Compound; Space group; System; Theory; Remark; Result; lab value
CrSi2; I4/mmm, #139; -; DFT-PBEsol; -; density of electronic states g(E) within roughly 0.2 eV on either side of the Fermi level 0.104 states/eV per atom; -
HgCdTe2; P3m1, #156; -; vdW-DF3-opt1; -; density of electronic states g(E) within roughly 0.2 eV on either side of the Fermi level 0.540 states/eV per atom; -
AgHg2GaTe4; I-42m, #121; -1.2% isotropic strain within the (001) plane; DFT-PBEsol; -; "strain energy E_s 1.244 meV per atom; direction-averaged in-plane stress σ_ip (positive for tension) -0.534 GPa"; -
LiSiNO; R3m, #160; -; DFT-PBEsol; -; formation energy per atom -1.87 eV per atom; -
V2CuAl; I4/mmm, #139; -; DFT-PBEsol; -; "product of resistivity and electron mean free path in the ab plane 7.485 10⁻¹⁶ Ω m²; (ρλ)_c 17.24 10⁻¹⁶ Ω m²"; -
MgS2; Pnnm, #58; -; HLE17; -; computed bandgap 2.68 eV; -
In6P5N; C222; -; PET-MAD-S 1.6 (machine-learned potential); -; "G_VRH 33.79 GPa; VRH-averaged elastic modulus E 87.90 GPa; Poisson's ratio (Voigt–Reuss–Hill average) 0.300; Vickers hardness (empirical model) 5.103 GPa; longitudinal sound velocity v_l (polycrystalline) 4.863 km s⁻¹; S-wave velocity of the polycrystalline material 2.597 km s⁻¹"; -
In2Al3P5; Imm2, #44; -; PET-MAD-S 1.6 (machine-learned potential); -; volume per atom 22.4 Å^3/atom; -
CdHgS2; P3m1; 1 + 1 superlattice; DFT (r2SCAN); -; highest Γ-point phonon frequency of the simulation cell 289.6 cm^-1; -
VTa2NbC4; Pmmm, #47; -; PET-OMAD-S (machine-learned potential); -; volume per atom 10.5 Å^3/atom; -
MoNi2Ga; P4/mmm, #123; same cell size and shape as MoNi2Al; DFT (r2SCAN); -; ρ(300 K) 19.3 micro-ohm cm; -
Ca2MgTe3; P-3m1, #164; -; DFT (LDA); -; volume per atom 28.8 Å^3/atom; -
chalcopyrite AgAlSe2; I-42d; -; PET-MAD-S 1.6 (machine-learned potential); -; volume per atom 24.6 Å^3/atom; volume = 23.83 Å³/atom (diffraction)
Cd2Sn2As2BiSb; C2, #5; at 1 GPa; rMS-RPBEl; doubtful: the gap is so narrow that the bands may be crossed or inverted; computed direct band gap 0.043 eV; -
Sn4Se3Te; R-3m, #166; +1.5% (0001) biaxial strain, out-of-plane dimension fixed; PET-OMat-S (machine-learned potential); without LO-TO splitting; highest-frequency Γ mode without LO–TO splitting 149 cm^-1; -
ZnTi5; P-6m2, #187; same cell size and shape as MgTi5; DFT-PBEsol; -; ρ(300 K) 71.8 micro-ohm cm; -
TiN; P63/mmc, #194; NiAs-type starting geometry; MEAM (force field); -; volume per atom 9.9 Å^3/atom; TiN (Fm-3m): volume = 9.49 Å³/atom (diffraction)
ScAu4; I4/m, #87; uniaxially strained by +0.8% along [110]; DFT-PBEsol; -; "density of electronic states g(E) within roughly 0.2 eV on either side of the Fermi level 0.274 states/eV per atom; strain energy E_s 0.390 meV per atom; uniaxial tensile stress (negative in compression) 0.938 GPa"; -
SrMgCdN2; I4mm, #107; -; hybrid DFT (HSE06); -; computed direct band gap 0.879 eV; -
Y2B3C; Imm2, #44; -; DFT-PBEsol; -; lowest optical phonon frequency at Γ (imaginary shown as negative) 183.8 cm^-1; -
WPt2Cu; Pmmm; -; DFT (r2SCAN); -; volume per atom 14.4 Å^3/atom; -
TiPtHg; P4/nmm, #129; +3.6% [100]/[001] shear strain; MACE-MPA-0 (machine-learned potential); -; lowest optical phonon frequency at Γ (imaginary shown as negative) 37.31 cm^-1; -
NaGeAs; P3m1, #156; -; PET-OMat-S (machine-learned potential); -; volume per atom 24.5 Å^3/atom; -
CrB-type YGe; Cmcm; -; r²SCAN+D3(BJ); -; volume per atom 22.4 Å^3/atom; -